{"compound": "Ca3Cu2NiSn3", "space_group": "Imm2", "method": "DFT (PBE)", "magnetization M [μ_B/atom]": 0.00}
{"compound": "triclinic FeZnTi2O6", "space_group": "No. 1", "method": "PBE+U", "magnetization M [μ_B/atom]": 0.40}
{"compound": "tetragonal Mn6FeNi7", "space_group": "No. 123", "method": "DFT (PBE)", "magnetization M [μ_B/atom]": 2.14}
{"compound": "trigonal Li2Mn3SbO8", "space_group": "No. 159", "method": "DFT (r2SCAN)", "magnetization M [μ_B/atom]": 0.86}
{"compound": "tetragonal Ba3Fe2O5S", "space_group": "No. 123", "method": "DFT (PBE)", "magnetization M [μ_B/atom]": 0.76}
{"compound": "tetragonal La3FeAl2O9", "space_group": "No. 123", "system": "under 12 GPa", "method": "DFT (LDA)", "remark": "doubtful: the k-mesh, or the interpolation on it, may be too coarse", "magnetization M [μ_B/atom]": 0.17}
{"compound": "rhombohedral ordered NdAl0.5Ga0.5O3", "space_group": "No. 148", "method": "hybrid DFT (HSE06)", "magnetization M [μ_B/atom]": 0.60}
{"compound": "ZrMn2 Laves phase", "method": "DFT (PBE)", "remark": "doubtful", "magnetization M [μ_B/atom]": 0.27}
{"compound": "rhombohedral MnFeV2O6", "space_group": "No. 146", "method": "PBE+U", "magnetization M [μ_B/atom]": 1.30}
{"compound": "rhombohedral BaSr2V2O8", "space_group": "No. 166", "method": "PBE+U", "magnetization M [μ_B/atom]": 0.00}
{"compound": "tetragonal Fe2Co2N", "space_group": "No. 123", "method": "DFT (PBEsol)", "magnetization M [μ_B/atom]": 1.56}
{"compound": "orthorhombic MnPd2Ni", "space_group": "No. 25", "system": "+5.4% [100]/[010] shear strain", "method": "DFT (PBE)", "magnetization M [μ_B/atom]": 1.13}
{"compound": "hexagonal LaCrGe3", "space_group": "No. 194", "system": "[11-20] axis strained by +3%, remaining dimensions unchanged", "measured": "unstrained LaCrGe3 (hexagonal, P63/mmc): saturation moment per atom = 0.24 μB (magnetization)", "method": "DFT (PBE)", "magnetization M [μ_B/atom]": 0.27}
{"compound": "L10 iron platinum", "system": "+1% isotropic strain within the (001) plane", "measured": "unstrained FePt (P4/mmm): net moment = 1.7 μB/atom", "method": "DFT (r2SCAN)", "magnetization M [μ_B/atom]": 1.80}
{"compound": "tetragonal CaFeO2", "space_group": "No. 123", "method": "PW91+U", "magnetization M [μ_B/atom]": 1.00}
{"compound": "tetragonal Ca2CrO3F", "space_group": "No. 129", "method": "DFT (r2SCAN)", "magnetization M [μ_B/atom]": 0.00}
{"compound": "CrHfC2", "space_group": "R-3m", "system": "on the lattice of CrNbC2", "method": "DFT (PBE)", "magnetization M [μ_B/atom]": 0.34}
{"compound": "FeBiAsS", "space_group": "P4/nmm", "method": "DFT (r2SCAN)", "magnetization M [μ_B/atom]": 0.63}
{"compound": "cubic NiFe", "space_group": "No. 221", "measured": "Fe0.5Ni0.5 (alloy, Fm-3m): saturation moment per atom = 1.65 μB (magnetisation)", "method": "DFT (PBEsol)", "magnetization M [μ_B/atom]": 1.71}
{"compound": "cubic Co3O4 (cobaltosic oxide)", "space_group": "No. 227", "system": "under 3 GPa", "method": "DFT (PBEsol)", "magnetization M [μ_B/atom]": 0.00}
{"compound": "PtNi5", "space_group": "Cmmm", "system": "spins ferromagnetic", "method": "DFT (PBE)", "magnetization M [μ_B/atom]": 0.63}
{"compound": "orthorhombic FeGe2 (iron digermanide)", "space_group": "No. 69", "system": "+1.5% [100]/[001] shear strain", "method": "DFT (PBE)", "magnetization M [μ_B/atom]": 0.00}
{"compound": "VSn2S6", "space_group": "P-3m1", "system": "at 3 GPa", "method": "rev-vdW-DF2", "magnetization M [μ_B/atom]": 0.12}
{"compound": "hexagonal HfCrAlC", "space_group": "No. 186", "method": "DFT (LDA)", "magnetization M [μ_B/atom]": 0.00}
{"compound": "hexagonal MnRuAs", "space_group": "No. 189", "system": "under 6 GPa", "measured": "MnRuAs (P-62m) at ambient pressure: saturation moment per atom = 1.32 μB (powder, saturation magnetization)", "method": "DFT (PBEsol)", "magnetization M [μ_B/atom]": 1.29}
{"compound": "triclinic PbFeMoO5", "space_group": "No. 2", "method": "DFT (r2SCAN)", "magnetization M [μ_B/atom]": 0.50}
{"compound": "monoclinic LaYCo4P4", "space_group": "No. 12", "system": "-1% isotropic strain within the (001) plane", "method": "DFT (PBE)", "magnetization M [μ_B/atom]": 0.29}
{"compound": "NaMnPbO4", "space_group": "Cmcm", "method": "DFT (r2SCAN)", "magnetization M [μ_B/atom]": 0.28}
{"compound": "La3Mn5TiO14", "space_group": "P321", "method": "PBE+U", "magnetization M [μ_B/atom]": 0.87}
{"compound": "tetragonal Cd2VO4", "space_group": "No. 95", "method": "PBE+U", "magnetization M [μ_B/atom]": 0.14}
{"compound": "ilmenite-type SnMnO3", "system": "under 2.5 GPa", "method": "r2SCAN+rVV10", "magnetization M [μ_B/atom]": 0.00}
{"compound": "MnZn3", "space_group": "P63/mmc", "system": "-1% uniaxial strain along [1-100]", "method": "DFT (PBEsol)", "magnetization M [μ_B/atom]": 0.72}